Simulation summary

DFT-HSE06 gives CaMg3Se4 [Cm] (-2.4% uniaxial strain along [010]) a theoretical smallest direct gap of 3.555 eV.
DFT (LDA) predicts that AgAlO2 [No. 194] ([11-20], [0001] shear strain component = +3.38%) has a theoretical smallest direct gap of 2.510 eV.
WC predicts that alpha-PbO2-type GeO2 [No. 60] ((001)-plane biaxial strain: +1.5%, cell clamped out of plane) has a theoretical smallest direct gap of 1.647 eV. In the lab, unstrained GeO2 (rutile, P42/mnm) shows a band gap of 4.68 eV (10 K, optical absorption).
DD-PBE0 predicts that ZnPbF6 [R-3] has a theoretical smallest direct gap of 4.635 eV.
r2SCAN0 gives Ge2STe [No. 160] (at 2 GPa) a theoretical smallest direct gap of 1.263 eV.
CAM-B3LYP gives BeZn3Te4 [No. 215] (-1.5% biaxial strain parallel to (001)) a theoretical smallest direct gap of 5.170 eV.
DD-PBE0 gives TiGeO4 [No. 13] (at the lattice parameters of SnGeO4) a theoretical smallest direct gap of 3.840 eV.
DD-PBE0 predicts that Rb2Li2MgZnSe4 [No. 21] has a theoretical smallest direct gap of 3.892 eV.